Computed values

Calculations on HgCdSSe [#156] with GGA-PBE yield an E_form of -0.41 eV per atom. With rev-vdW-DF2, we obtain for CoSb2Te4 [R-3m] a magnetization M of 0.11 Bohr magnetons per atom. With DFT-LDA, we obtain for GaAlIn₄As₆ [#8] a cell volume per atom of 25.8 Å^3/atom. Calculations on Sn₂NiPd(100) surface [#31] (5.8 Å film) with PET-OMat-S (machine-learned potential) yield a surface energy per unit area of 0.97 J m⁻². With GGA-PBE, we obtain for the (11-20) surface of MgCdZnO3 [P3m1] (4.7 Å film) a surface energy per unit area of 1.18 J m⁻². With HSE, we obtain for rutile titanium dioxide(100) surface [#136] (9.2 Å film) a valence band maximum below the vacuum level of 8.74 eV. In experiments on TiO2 (P42/mnm), the ionisation energy is 8.2 eV ((110) face). Calculations on the (100) surface of NaBiSSe [Pmn21] (8.4 Å film) with PBE+D3(BJ) yield a calculated VBM–CBM gap of 0.62 eV. Calculations on ordered Sn₀.₅Ge₀.₅Te(110) surface [#123] (12.2 Å film) with r²SCAN yield a valence band maximum below the vacuum level of 4.14 eV. With r²SCAN, we obtain for MnP-type iridium monosilicide(100) surface [#62] (8.4 Å film) a density of states N(E) averaged over approximately EF ± 0.2 eV of 0.582 states/eV per atom. Calculations on GaFe₃ [#123] (under -0.75% of biaxial strain in the (001) plane) with GGA-PBEsol yield a density of states N(E) averaged over approximately EF ± 0.4 eV of 0.647 states/eV per atom, a spin polarization around the Fermi energy of -20.17 % and a largest local spin magnetic moment μ_spin of 2.316 μ_B. Experimentally, unstrained GaFe3 (Fm-3m) has an ordered moment of 1.7 μB (for Fe). With HSEsol, we obtain for B on the Si site in HfMgSi₂O₇ [#5] (1 in 6) a calculated largest eigenvalue gap in the neighborhood of the Fermi level of 4.346 eV, a calculated energy gap between occupied and unoccupied states of 1.836 eV, a M_tot per cell of 1 μ_B and a largest local spin magnetic moment μ_spin of 0.487 μ_B. With GGA-PBEsol, we obtain for a neutral Li interstitial in Ga₂S₂Se [#9] (30-atom cell, from the pure elements) an E_f of -0.65 eV. Calculations on Al₃NiRu(100) surface [#107] (9.2 Å film) with GGA-PBE yield a density of states N(E) averaged over approximately EF ± 0.2 eV of 0.478 states/eV per atom. Calculations on a 2D sheet of GaIn₅Te₄Se₂ with GGA-PBEsol yield a calculated VBM–CBM gap of 1.58 eV. Calculations on N on the O site in Ge₂CO₂ [#119] (under -0.5% of biaxial strain in the (001) plane (on the ordered crystal's own axes), 1 in 10) with SevenNet-l3i5+D3(BJ) (machine-learned potential) yield a ΔE_sub of 3.37 eV. With LAK, we obtain for Mo₂WTaS₈ [#156] (remark: doubtful: it includes the strain energy of another functional's geometry) an E_form of -0.98 eV per atom. With GGA-PBE, we obtain for ordered PbSi₀.₂₅Ge₁.₇₅ [#156] an E_form of 0.26 eV per atom. Calculations on the (111) surface of CaCl2 [Fm-3m] (3.8 Å film) with SCAN yield an E_vac − E_CBM of 2.06 eV. With GGA-PBEsol, we obtain for a (001) surface slab of Au₂Ti (about 13 Å thick) a lattice parameter a of 3.413 angstrom, a mean NN distance of 2.775 angstrom and a thickness excluding van der Waals radii of 11.23 angstrom. Calculations on a 2D sheet of ordered Sn₀.₅Ge₀.₅Se₂ with HSE03 yield an E_vac − E_CBM of 5.41 eV. With GGA-PBE, we obtain for ordered Al₀.₅Ga₁.₅O₃ [#8] a mean separation ⟨d⟩ between gallium and its 4 closest neighbors of 1.903 angstrom and a mean separation ⟨d⟩ between aluminum and its 4 closest neighbors of 1.917 angstrom. With DFT-LDA, we obtain for SnSiGe2 [R3m] a density of states N(E) averaged over approximately EF ± 0.4 eV of 0.087 states/eV per atom. With GGA-PBE, we obtain for α-tantalum hemicarbide(101̄0) surface [#164] (13.5 Å film) a surface energy per unit area of 3.61 J m⁻². With GGA-PBE, we obtain for GaIn₂SbAs₂(112̄0) surface [#156] (4.4 Å film) an E_vac − E_CBM of 3.71 eV. With PET-MAD-S 1.6 (machine-learned potential), we obtain for orthorhombic lanthanum gallate(100) surface [#62] (5.5 Å film) a surface energy per unit area of 1.21 J m⁻². With r2SCAN+rVV10, we obtain for NbTa₂C₂Si(110) surface [#107] (4.4 Å film) (remark: doubtful: it includes the strain energy of another functional's geometry) a surface energy per unit area of 2.06 J m⁻². Calculations on Al on the Zn site in schafarzikite-type zinc antimonite (1 in 4) with PBE+D3(BJ)+U (remark: doubtful) yield a M_tot per cell of 0.001 μ_B and a largest local spin magnetic moment μ_spin of 0.000 μ_B. Calculations on SnSi₃CGe₃ [#25] with DFT-LDA yield a density of states N(E) averaged over approximately EF ± 0.4 eV of 0.155 states/eV per atom. Calculations on Si on the Sb site (site 5 of 8) in ordered Sb₂Se₁.₅Te₁.₅ [#6] (1 in 16) with PBE+D3(BJ) yield a lattice parameter a of 11.47 angstrom, a lattice constant b of 4.076 angstrom, a lattice constant c of 12.34 angstrom, an average bond length at the dopant site (6 nearest neighbors) of 2.829 angstrom and a change in average atomic volume of -1.415 %. Calculations on La on the Mg site in Zn₂MgO₃ [#8] (1 in 6) with PET-OMat-S (machine-learned potential) yield a ΔE_sub of -0.46 eV. Calculations on a (110) slab of gallium phosphide (GaP) (5.8 Å film) with HSE06@PBE yield an E_vac − E_CBM of 4.82 eV. Experiment gives it an electron affinity of 3.74 eV ((110) face, photoemission ionisation energy less the band gap). With DFT-LDA, we obtain for the (10-10) surface of wurtzite ZnO [P63mc] (8.5 Å film) an E_vac − E_CBM of 4.93 eV. When it is measured, the electron affinity is 4.6 eV ((10-10) face).